{"compound": "In2GaAs3", "space_group": "I-4m2", "method": "r2SCAN", "atomic volume [Å³/atom]": 27}
{"compound": "AuCrS2", "space_group": "R-3m, #166", "method": "r2SCAN", "atomic volume [Å³/atom]": 19, "expt.": "AuCrS2 (R3m): volume = 18.78 Å³/atom (diffraction)"}
{"compound": "Ca2AlO4", "space_group": "I4/mmm, #139", "method": "r2SCAN", "atomic volume [Å³/atom]": 11}
{"compound": "Cd2BeO3", "space_group": "Cmc21", "method": "HSE06", "atomic volume [Å³/atom]": 12}
{"compound": "CsAsF4", "space_group": "P21, #4", "method": "PBE0", "atomic volume [Å³/atom]": 22, "expt.": "volume = 21.10 Å³/atom (diffraction)"}
{"compound": "LuCu4In", "space_group": "F-43m", "method": "r2SCAN", "atomic volume [Å³/atom]": 15}
{"compound": "Li3BiO4", "space_group": "P2/c, #13", "method": "r2SCAN", "atomic volume [Å³/atom]": 10}
{"compound": "PbPtSe", "space_group": "P213", "method": "vdW-DF3-opt2", "atomic volume [Å³/atom]": 22}
{"compound": "SrZnAsF", "space_group": "P4/nmm, #129", "method": "HSE06", "atomic volume [Å³/atom]": 19}
{"compound": "Y3Ga3Al2SnO14", "space_group": "P321, #150", "method": "r2SCAN", "atomic volume [Å³/atom]": 12}
{"compound": "Mg2NbN3", "space_group": "C2/m", "method": "HSE06", "atomic volume [Å³/atom]": 10}
{"compound": "Sc4Ru3Ga", "space_group": "R-3m, #166", "method": "r²SCAN+rVV10", "atomic volume [Å³/atom]": 17}
{"compound": "Ba4BiSbO", "space_group": "I4mm, #107", "method": "r²SCAN+rVV10", "atomic volume [Å³/atom]": 37}
{"compound": "Rb12Au6O", "space_group": "R-3, #148", "method": "r²SCAN+rVV10", "atomic volume [Å³/atom]": 43}
{"compound": "Ba3Lu2O6", "space_group": "I4/mmm", "method": "r2SCAN", "atomic volume [Å³/atom]": 18}
{"compound": "VSiO3", "space_group": "R-3, #148", "method": "r²SCAN+U", "atomic volume [Å³/atom]": 9}